Within rev-vdW-DF2, the dissociation of adsorbed PH into adsorbed H and P on Si-terminated hexagonal MoSi2(10-11) is found to have a TS P···H distance (bond cleavage) of 1.69 Å, an absolute value of the transition-state imaginary frequency, frozen slab of 345 1/cm and a transition-state net Bader charge of the adsorbate of -0.90 e.
An N atom (in a molecule with no bond to the surface; bonded to 2 C and Si; accepting an H bond from O) of intact adsorbed SiMe3(NMe2) on amorphous SiO2 with 4.1 OH groups/nm² (coverage 0.69 per nm²) was studied in r²SCAN+rVV10 (remark: one small patch, and a learned potential made the glass; the surface is metastable, as it has a lower form), where its bond length d(N-C) equals 1.47 Å, its bond length d(N-Si) equals 1.80 Å, its H···A hydrogen-bond length (accepted from O) equals 1.51 Å and its perpendicular height above the outermost heavy atom of the adsorbate-free substrate equals 1.2 Å.
Within r²SCAN+rVV10, the reaction Ru(EtCp)(dmpd) → Ru(EtCp)* + dmpd* (Ru(EtCp)(dmpd) = (2,4-dimethylpentadienyl)(ethylcyclopentadienyl)ruthenium) at a full inhibitor layer of butanal (bound by butanal → C4H7O* + ½ H2; 5.6 per nm²) on clean TiN(100) surface (1.78 nm² cell) (remark: not checked against measurements; a surface atom is drawn up, over an unknown barrier; from a constrained structure, not a true saddle; the inhibitors move aside, over an unknown barrier) is found to have a ΔETS (vs. separated reactants) of 7.09 eV, a surface reaction barrier starting from the adsorbed state of 7.66 eV and a ΔETS, inhibited minus uninhibited surface, each at its best site of 7.00 eV.
MoCl5 adsorbed on bare Co(0001) slab (0.84 nm² cell) was studied in r²SCAN+rVV10 (remark: the adsorbed molecule has a nearly broken bond), where its shortest molybdenum–cobalt distance, from the molecule to the surface equals 2.64 Å, its shortest chlorine–cobalt distance, from the molecule to the surface equals 2.32 Å, its maximum Mo-Cl bond strain in the molecule on adsorption equals 22 % and its net Bader charge on the adsorbed molecule equals -1.38 e.
Within PBEsol (partly with r²SCAN force constants) + Boltzmann transport (3- and 4-phonon and isotope scattering), bixbyite In2O3 (Ia-3) (remark: not checked against measurements) is found to have a kL (T = 200 K) of 22.3 W/mK, a kL (T = 300 K) of 12.8 W/mK, a kL (T = 400 K) of 9.20 W/mK and a kL (T = 600 K) of 6.07 W/mK. When it is measured, the thermal conductivity is 15 W/(m K) (single crystal, 300 K).
Within a collision-limit estimate on r²SCAN-D4//PBE0-D3(BJ), the gas-phase reaction In(tfac) → In + tfac (tfac: trifluoroacetylacetonato) (remark: not checked against measurements; spin-orbit coupling is treated only roughly) is found to have a log10 of an upper bound on the high-pressure rate constant in s⁻¹ at 200 °C of -26.1, a log10 of an upper bound on the high-pressure rate constant in s⁻¹ at 300 °C of -18.6 and a log10 of an upper bound on the high-pressure rate constant in s⁻¹ at 400 °C of -13.3.
Within DFT-r2SCAN, Ge-site-doped SiGe (F-43m) with 2.2×10²⁰ Bi atoms per cm³ (0.926% of that sublattice) (ordered alloy, periodic array of neutral dopants, at the undoped r2SCAN lattice) (remark: not checked against measurements) is found to have a spin-orbit correction to the Fermi energy measured from the conduction band minimum of the undoped host with rigid bands at the same electron density of 0.001 eV.
gaseous TaO2Cl (name: chlorodioxotantalum) was studied in B2GP-PLYP-D3(BJ)//ωB97X-D3(BJ) (remark: not checked against measurements; spin-contaminated), where its IP_vert equals 11.08 eV.
The H interstitial in orthorhombic ZrSi2 (No. 63) was studied in LAK + defect scattering theory (remark: not checked against measurements), where its orientationally averaged specific residual resistivity (dilute limit) equals 4.85 μΩ cm per at.%.
An O vacancy (charge +1; the missing O was bonded to 1 In, 2 Ga and 1 Zn; nearest metals Ga at 2.0 Å, In at 2.4 Å, Ga at 2.5 Å, Ga at 2.8 Å and Zn at 2.9 Å) in amorphous InGaZnO4 (a-InGaZnO4) was studied in LAK on r²SCAN geometries (remark: not checked against measurements; a learned potential made the glass; it may ionize in a larger cell; this form is never the stable one in HSE06), where its rms width of the whole ESR spectrum from In, Ga and H hyperfine coupling equals 99.4 mT, its rms width of the whole ESR spectrum from In, Ga and H hyperfine coupling with the dominant nucleus omitted equals 22.5 mT and its participation ratio P of the spin distribution (~170-atom cell, whole cell = 1) equals 0.037.
Within B2GP-PLYP-D3(BJ)//ωB97X-D3(BJ), gaseous MoCp(NO) (name: (cyclopentadienyl)(nitrosyl)molybdenum) (remark: not checked against measurements; a ground state's spin is unsure) is found to have an IP_vert of 6.58 eV and an adiabatic ionization energy (AIE) of 6.39 eV.
Within r²SCAN ΔSCF, an In atom (neighbours O at 2.16, 2.19, 2.20, 2.21 and 2.25 Å; H at 1.81 Å; nearest metal In at 3.24 Å; 1.81 Å from the defect) at interstitial H (charge -1; as H on metal; nearest metals In at 1.8 Å, In at 2.1 Å, In at 3.1 Å, In at 3.5 Å and In at 3.7 Å) in amorphous In-Ga oxide (In:Ga = 3:1) (remark: not checked against measurements; a learned potential made the glass; usually not the lowest form at this charge; without the cell's charged background, about 0.2 eV higher per unit of positive charge) is found to have an In 3d BE shift vs. mean In BE of the defect-free film of -0.56 eV.
Zn(C2H5)(acac)(a) → Zn(C2H5)(a) + acac(a) on copper(111) (acac: acetylacetonate) was studied in harmonic transition-state theory on RPBE//rev-vdW-DF2 (remark: the reactant is unbound in this method, so this means little), where its log10(kf/s⁻¹) at 200 °C equals 10.4, its log10(kf/s⁻¹) at 300 °C equals 10.9 and its log10(kf/s⁻¹) at 400 °C equals 11.2.
Within DFT-PBEsol, the fcc Cu(111) / Al-terminated θ-CuAl2(110) junction (listed from the bottom up, matched at 4:1 surface cells, strained by up to 2.7%, each crystal's close-packed rows turned from the last one's by 28°) (remark: the same calculation in r2SCAN missed its lab check; an idealized interface) is found to have a work of adhesion between lower Cu and upper CuAl2 of 2.59 J m-2.
Within ωB97X-D3(BJ), gaseous SiCl(OSiH3)⁺ (doublet, cation of: chloro(siloxo)silicon) is found to have a ZPE correction of 0.873 eV, a lowest normal-mode frequency (harmonic) of 24 1/cm and a highest harmonic vibrational frequency of 2347 1/cm.
Within ωB97M-V//ωB97X-D3(BJ), gaseous Ti(NH2)2(NMe2)2 (name: diamidobis(dimethylamido)titanium) (remark: not checked against measurements) is found to have an IP_vert of 7.81 eV, an adiabatic ionization energy (AIE) of 6.99 eV, an electron affinity E(optimized neutral) − E(optimized anion) of 0.43 eV and a vertical photodetachment energy of the anion of 0.99 eV.
Within PBEsol ΔSCF on r²SCAN+rVV10 geometries, a surface Si atom (bonded to 3 Co and 2 Si, and to 2 O of the adsorbate; 0.1 Å above the adsorbate-free surface's top heavy atom) beside intact adsorbed O3 on adsorbate-free CoSi2(111) cut to expose an intact Si-Co-Si sandwich layer (coverage 0.91 per nm²) (remark: its lab check passed, but had no case like this; at best metastable, as a reacted form is lower) is found to have a Si 2p3/2 core-electron binding energy (CEBE) from EF on a scale anchored to one measured line of 100.43 eV and a ΔEB(Si 2p3/2) relative to the substrate line of 0.85 eV.
Within PBEsol on rescaled r²SCAN geometries, a free-standing 1.49 nm thick (001) film of orthorhombic TiSi2 (No. 70) (with a the shortest axis and c the longest, 7 atomic layers, 300 K, current along [100]) (remark: not checked against measurements) is found to have a ballistic Landauer conductance per width of 8.83 G₀/nm, a G_ballistic/A of 0.460 ×10¹⁵ S/m², a ratio of ballistic conductance per cross-sectional area to that of the bulk of 0.685 and a conductivity normalised by its bulk value at the same constant τ of 0.474.
Within harmonic transition-state theory on RPBE//rev-vdW-DF2, the surface reaction CH3CCH_ads → CH3CC_ads + H_ads on single-crystal Ru(10-11) is found to have a log10(kf/s⁻¹) at 200 °C of 9.3, a log10(kf/s⁻¹) at 300 °C of 10.0, a log10(kf/s⁻¹) at 400 °C of 10.5, a log₁₀(k_−1/s⁻¹), reverse step, per site with θ = 1 for each reacting adsorbate, T = 300 °C of 5.7 and a log10 of the reactive uptake coefficient per gas-surface collision at T = 300 °C of 0.0.
Within harmonic transition-state theory on RPBE//rev-vdW-DF2, the CH2CH* → C2H2* + H* step on the Si-terminated IrSi(011) slab (axes b < a < c) is found to have a log10(kf/s⁻¹) at 200 °C of 1.7, a log10(kf/s⁻¹) at 300 °C of 3.7, a log10(kf/s⁻¹) at 400 °C of 5.1 and a log₁₀(k_−1/s⁻¹), reverse step, per site with θ = 1 for each reacting adsorbate, T = 300 °C of 5.7.
An O atom (bonded to 1 In and 2 Ga at 1.81 to 2.13 Å) in amorphous 2:2:1 indium-gallium-zinc oxide (defect-free, quenched sample 6) was studied in DFT-r2SCAN (remark: such values missed their lab check; a learned potential made the glass), where its ¹⁷O quadrupolar coupling constant C_Q equals 5.41 MHz and its EFG tensor asymmetry equals 0.59.
The reaction Cl* + H* → HCl(g) (recombinative desorption; both atoms leave one Ge atom) with both atoms from the first of two neighbouring top atoms that aren't dimerised (GeH-Cl and GeH-H) on otherwise H-covered Ge(001)-2×1 under +1.5% in-plane strain (2.64 nm² cell) was studied in r²SCAN+rVV10, where its change in activation barrier due to zero-point energy equals -0.10 eV and its zero-point vibrational contribution to the energy of reaction to the separated products equals -0.06 eV.
Within RPBE//r²SCAN+rVV10, the ligand transfer F* + AlCl(CH3)2 → Cl* + AlF(CH3)2, which hands Cl to a top Hf atom (originally bonded to 6 F) on amorphous HfF4 (1.39 nm² cell) (remark: not checked against measurements; a ligand has nearly transferred in the adsorbed state; one site of one small amorphous model) is found to have a pre-reaction adsorption energy, negative for a bound state of -0.66 eV.
Within DFT-HSE06, Nb substituting for Hf in orthorhombic HfO2 (No. 29) (remark: this method missed its lab check on levels) is found to have a zero-phonon energy for hole capture at a centre of charge 0 of 3.85 eV, a Franck–Condon relaxation energy on hole trapping by the 0 charge state of 0.97 eV, a mean phonon energy of the q → q + 1 hole-capture transition with q = 0 of 75 meV, a Huang–Rhys factor (lower bound) for hole capture in the 0 charge state of 12.9, a classical nonradiative hole-trapping barrier (defect charge 0 before capture) of 2.14 eV and an emission peak energy for radiative hole capture in charge state 0 of 2.88 eV.
Within ωB97M-V//PBE0-D3(BJ), the gas-phase reaction Sr(OiPr)2 → SrH(OiPr) + Me2CO (remark: not checked against measurements) is found to have a ΔrH(298 K) of 203.2 kJ/mol, a reaction Gibbs energy, ΔrG, at T = 298 K and p = 1 bar of 149 kJ/mol, a reaction Gibbs energy, ΔrG, at T = 500 K and p = 1 bar of 111 kJ/mol and a reaction Gibbs energy, ΔrG, at T = 700 K and p = 1 bar of 72 kJ/mol.
Within r²SCAN+rVV10, the reaction RuO4 → RuO3* + O* on Cu2O(100) model of the Cu native oxide, with 5.6 bridging OH sites per nm² (1.43 nm² cell) (remark: this method missed its lab check on barriers; a lower path may exist; a spin crossing wasn't calculated; a structure isn't fully relaxed; an electron probably moves on adsorption; its electronic state is in doubt) is found to have a surface reaction barrier starting from the adsorbed state of 1.12 eV.
Within HSE06 on r²SCAN geometries, a Ga atom (bonded to 4 O; 3.72 Å from the defect) at an O vacancy holding one H (charge +1; as H on metal; the missing O was bonded to 1 In, 1 Ga and 1 Zn; nearest metals Ga at 1.7 Å, Zn at 1.9 Å, In at 2.9 Å, Zn at 3.5 Å and Ga at 3.5 Å) in amorphous 1:2:1 indium-gallium-zinc oxide (remark: such values missed their lab check; a learned potential made the glass; includes a lasting rearrangement of the glass) is found to have a ⁷¹Ga quadrupole coupling constant (C_Q) of -14.3 MHz.
the third intermediate in the aqueous cleavage of the Si-O bond of Si(NH2)2(OH)-OSiH3 (a cluster model of silicon oxynitride) by HF (3 further explicit waters, etchant at 1 mol/L, associative path; at this point: adduct) was studied in B3LYP-D4/C-PCM, where its distance between the central Si and the leaving O equals 1.655 Å.
Within harmonic transition-state theory on RPBE//rev-vdW-DF2, the elementary step CH3CCHCCH2* → CH2CCHCCH2* + H* at the Ni/Si-terminated (111) surface of NiSi is found to have a log10(kf/s⁻¹) at 200 °C of 1.1, a log10(kf/s⁻¹) at 300 °C of 3.2, a log10(kf/s⁻¹) at 400 °C of 4.6 and a log₁₀(k_−1/s⁻¹), reverse step, per site with θ = 1 for each reacting adsorbate, T = 300 °C of 2.9.
Within PBEsol + spin-orbit coupling + a Boltzmann-Landauer line model, a polycrystalline bcc W interconnect line with no liner (trench twice as deep as wide, 295 K, diffuse walls, grains as long as the conductor is wide) (remark: not checked against measurements; some of the line model's inputs missed their lab checks) is found to have a resistance per length, 8 nm wide trench of 2700 Ω/μm, a resistance per length, 10 nm wide trench of 1440 Ω/μm, a resistance per length, 15 nm wide trench of 463 Ω/μm, a resistance per length, 20 nm wide trench of 211 Ω/μm and a resistance per length, 50 nm wide trench of 19.5 Ω/μm.
Within scalar-relativistic ωB97M-V, the nitrogen–chlorine neutral-atom pair in isolation (lowest electronic state found, relative to the separate atoms) (remark: not checked against measurements) is found to have an E_int at R = 0.8 Å of 68.55 eV, an E_int at R = 0.9 Å of 36.68 eV, an E_int at R = 1 Å of 18.41 eV, an E_int at R = 1.1 Å of 8.130 eV, an E_int at R = 1.2 Å of 2.460 eV and an E_int at R = 1.3 Å of -0.571 eV.
fluorinated monoclinic ZrO2(001) with 7.5 bridging F/nm², after adsorption of 3.7 HF/nm² (1.07 nm² cell) was studied in r²SCAN+rVV10 (remark: from a provisional projection), where its pre-modification mean ICOHP of intact back-bonds to F and O at surface Zr sites that receive 1 added F equals -4.61 eV and its ⟨ICOHP⟩ after modification (intact back bonds to F and O, surface Zr with 1 added F) equals -3.76 eV.